First-principles data

monoclinic Sn2PbSi5 [Cm], substitutional In on the Pb site, 1 in 4 by PBE => lattice parameter a 8.194 Å, b lattice parameter 8.428 Å, unit-cell edge length c 6.051 Å, mean dopant-site bond length (CN = 4) 2.639 Å, relative change in mean atomic volume -0.684 %
Ga2Al2PN3 [Fmm2] by PBE => lattice parameter a 6.704 Å, b lattice parameter 6.796 Å, unit-cell edge length c 9.281 Å, density 4.185 g/cc, nearest-neighbor distance averaged over all atoms 1.991 Å, closest atom–atom distance 1.921 Å
ScGe2SbTe5 [P3m1], Mg substituting for Sb, 1 in 4 by rev-vdW-DF2 => lattice parameter a 4.190 Å, unit-cell edge length c 17.15 Å, mean dopant-site bond length (CN = 6) 3.021 Å, relative change in mean atomic volume -0.637 %
monoclinic HfZr5N6 [C2/m] by PBE => lattice parameter a 14.14 Å, b lattice parameter 3.243 Å, unit-cell edge length c 6.483 Å, density 8.245 g/cc, nearest-neighbor distance averaged over all atoms 2.273 Å, cell angle beta (conventional cell) 103.2 degrees
tetragonal Ga3Al2N5 [I-4m2], substitutional Zn on the Al site, 10% Zn by r2SCAN => lattice parameter a 3.161 Å, unit-cell edge length c 22.17 Å, mean dopant-site bond length (CN = 4) 2.014 Å, relative change in mean atomic volume 0.585 %
Au2CuSn3 [P-31m], Ga substituting for Au (site 1 of 3), 25% Ga by PBE => lattice parameter a 7.632 Å, unit-cell edge length c 5.373 Å, mean dopant-site bond length (CN = 8) 2.854 Å, relative change in mean atomic volume 1.252 %
hexagonal TaMoS4 [P-6m2] by PBE+D3(BJ) => lattice parameter a 3.229 Å, unit-cell edge length c 11.99 Å
rhombohedral lithium hexafluoroarsenate (LiAsF6) [R-3] by PBE => lattice parameter a 5.201 Å, unit-cell edge length c 13.28 Å; vs lab value: a = 5.016, c = 13.028 Å (powder XRD)